First-principles data

- Ca2NI in #194, +3% biaxial (10-10) strain at constant perpendicular cell length: DFT (PBEsol) (remark: without LO-TO splitting) top zone-centre optical mode 443 cm^-1
- rubidium lutetium indium iodide Rb2LuInI6 in #225: PET-MAD-S 1.6 (machine-learned potential) heat of formation -1.52 eV/atom
- NiAs-type BaO in #194, +2.4% [1-100] uniaxial strain: SG4 frequency of the lowest Γ-point optical mode (negative values denote imaginary frequencies) 79.03 cm^-1, mean clamped-ion dielectric constant 4.675, static refractive index n(0) averaged over directions 2.162 [experiment: unstrained BaO (Fm-3m): electronic permittivity = 3.83, refractive index = 1.98 (at 589 nm, made by fusion)]
- niobium chromium carbide Nb3CrC4 in #221: DFT (PBEsol) heat of formation -0.39 eV/atom
- Mg3ZnSe2Te2 in C2: PBEsol+D3(BJ) electron effective mass m* 0.15 m0
- MgCd2Zn3O6 in P3m1: B3LYP theoretical min. direct gap 1.777 eV
- yttrium titanium fluoride YTiF6 in #225: DFT-LDA average DOS within approximately ±0.2 eV of the Fermi level 0.835 states/eV per atom, electron spin polarization in an energy window around EF 99.98 %, largest atomic spin magnetic moment 0.873 μB
- cobalt niobium silicide Co2NbSi2 in #69: DFT (PBEsol) (remark: doubtful: it relaxed to a cell whose proportions differ from the given one's by over 8%) average DOS within approximately ±0.4 eV of the Fermi level 0.589 states/eV per atom, ω_max(Γ) of the simulation cell 562.2 cm^-1
- titanium tungsten antimonide TiW5Sb2 in #115: MACE-MPA-0 (machine-learned potential) arithmetic mean of the Voigt and Reuss shear moduli 67.04 GPa, isotropic Young's modulus in the Voigt–Reuss–Hill (VRH) scheme 187.2 GPa, stiffness matrix element C11 457.6 GPa, stiffness matrix element C12 230.7 GPa, stiffness matrix element C13 225.7 GPa, stiffness matrix element C33 437.8 GPa
- GeSiC in #156, -2% [0001] uniaxial strain: HSE06 hybrid DFT average DOS within approximately ±0.2 eV of the Fermi level 0.138 states/eV per atom, longitudinal stress in uniaxial tension (+) or compression (−) -6.650 GPa
- ZnTiN2 in I-42d, +4.5% biaxial strain in the (001) plane: HSE06+BSE binding energy of the lowest zero-momentum exciton 0.243 eV, optical gap (lowest bright exciton) 3.256 eV, index of refraction n at a wavelength of 589 nm accounting for electron-hole attraction 2.902
- zirconium tin telluride ZrSnTe4 in #156: HSE06+D3(BJ) bulk modulus B0 35 GPa
- ordered Zr2Si0.75Ge0.25 in #89: DFT (PBEsol) theoretical band gap 0.00 eV
- Mg2Zn4Se4STe in #1: r2SCAN meta-GGA mean interatomic distance between selenium and its 4 nearest neighbouring atoms 2.497 Å
- B11 TiAg, +0.8% [110] uniaxial strain: HISS average DOS within approximately ±0.2 eV of the Fermi level 0.291 states/eV per atom, mean carrier speed at the Fermi energy 4.491 10⁵ m/s, strain energy 0.197 meV atom⁻¹, longitudinal stress in uniaxial tension (+) or compression (−) 0.464 GPa
- ZrPdGeSi in #31: AM05 heat of formation -0.68 eV/atom
- strontium rhodium silicide SrRhSi6 in #123: WC heat of formation -0.34 eV/atom
- CaMgTl2Cl6 in R-3: r²SCAN+rVV10+SOC electron effective mass m* 0.82 m0
- hexagonal-diamond Ge in #194, +1.5% [0001]/[11-20] shear strain: r2SCAN meta-GGA strain energy 0.716 meV atom⁻¹, shear stress τ 0.670 GPa
- VTi3C4 in Cmmm: r2SCAN meta-GGA heat of formation -0.94 eV/atom
- SiO2 in #1: r2SCAN meta-GGA cell length a 4.918 Å, cell parameter along the b axis 7.086 Å, unit-cell edge length c 7.095 Å, D_calc 1.949 g/cm³, nearest-neighbor distance averaged over all atoms 1.613 Å [experiment: density = 2.281 g/cm³ (α-tridymite, triclinic (pseudo-orthorhombic))]
- ordered Mg0.75Zn0.25O in #12, -0.75% equibiaxial strain in (100): DFT (PBEsol) (remark: without LO-TO splitting) top zone-centre optical mode 557 cm^-1
- Ti2CuAl3 intermetallic in #166, +1.5% equibiaxial strain in (11-20): DFT (PBEsol) mean atomic volume 15.2 Å^3/atom
- Ti2CoSi in F-43m: SevenNet-l3i5 (machine-learned potential) frequency of the lowest Γ-point optical mode (negative values denote imaginary frequencies) 70.87 cm^-1
- sodium magnesium copper selenide NaMgCuSe2 in #13: r2SCAN meta-GGA mean clamped-ion dielectric constant 4.834, static refractive index n(0) averaged over directions 2.199
- GaAl3SbAs3 in #156: PET-OMAD-S (machine-learned potential) mean atomic volume 24.3 Å^3/atom
- Sn3GeS2Se6 in #156, under uniaxial strain of +2.4% in the [1-100] direction, other dimensions fixed: SevenNet-0+D3(BJ) (machine-learned potential) (remark: without LO-TO splitting) top zone-centre optical mode 269 cm^-1
- BeCdSn2Sb3As in #8: r2SCAN meta-GGA mean atomic volume 29.6 Å^3/atom
- ScHfNO2 in I212121: HSE06 hybrid DFT cell length a 5.359 Å, cell parameter along the b axis 5.671 Å, unit-cell edge length c 7.989 Å, D_calc 7.372 g/cm³, nearest-neighbor distance averaged over all atoms 2.064 Å
- NiSbAs in #31: DFT-LDA mean atomic volume 17.9 Å^3/atom
- Mg3Cd4S5Se2 in R3m: DFT (PBEsol) mean atomic volume 24.8 Å^3/atom
- LaPt4Pd intermetallic in #187: HSE06 hybrid DFT theoretical band gap 0.00 eV